How well do first-principles methods describe C8H6Cl3NO (Pc)?

Volume
- calculated, r2SCAN+rVV10: 11.49 Å³/atom
- measured: 12.33 Å³/atom (293 K, diffraction)